Simulation summary

Within HSE06 hybrid DFT, the (010) surface of TiSn9O20 [C2/m] (ending in 5 O over TiSn9O10, from the bulk band edges) is found to have a valence band maximum below the vacuum level of 9.04 eV. Within HSE06 hybrid DFT, the (110) surface of Ba3BiRuIrO9 [Cc] (ending in BaBi0.5 (out of Ba2Bi2) over O and 2 O, from the bulk band edges) is found to have a valence band maximum below the vacuum level of 3.80 eV. The (011) surface of Ag2NiGaF7 [Imma] (ending in 2 F (out of 3 F) over F, from the bulk band edges) was studied in HSE06 hybrid DFT, where its valence band maximum below the vacuum level equals 8.34 eV. Within HSE06 hybrid DFT, the (101) surface of Rb2C6O4Br2·2H2O [P21/c] (ending in Br over half a plane of H and O, from the bulk band edges) is found to have a valence band maximum below the vacuum level of 5.49 eV. Within HSE06 hybrid DFT, the (100) facet of zinc tin diphosphide (ZnSnP₂) [P4̄m2] (terminated by half a layer of SnP over ZnP, from the bulk band edges) is found to have a valence band maximum below the vacuum level of 5.43 eV. Experiment gives ZnSnP2 (I-42d) an ionisation energy of 5.2 eV. The (110) facet of scheelite-type potassium tetraoxotechnetate(VII) [I4₁/a] (terminated by O over O, from the bulk band edges) was studied in r2SCAN meta-GGA, where its valence band maximum below the vacuum level equals 7.99 eV. The (110) facet of CsH₃P₂O₆ [P1̄] (terminated by P over CsO, from the bulk band edges) was studied in r2SCAN meta-GGA, where its valence band maximum below the vacuum level equals 6.28 eV. Within HSE06 hybrid DFT, the (011̄2) facet of GaAlO₃ [R32] (terminated by 2 O over GaAl, from the bulk band edges) is found to have a valence band maximum below the vacuum level of 7.93 eV.